First-principles data

Within B3LYP, samarium orthophosphate [P21/c] (remark: 4f levels left out) is found to have a calculated minimum vertical gap between the valence and conduction bands of 7.79 eV. Within LAK, A15 Zr3Au [Pm-3n] is found to have a mean atomic volume of 21.9 Å^3/atom. When it is measured, the volume is 20.64 Å³/atom (diffraction).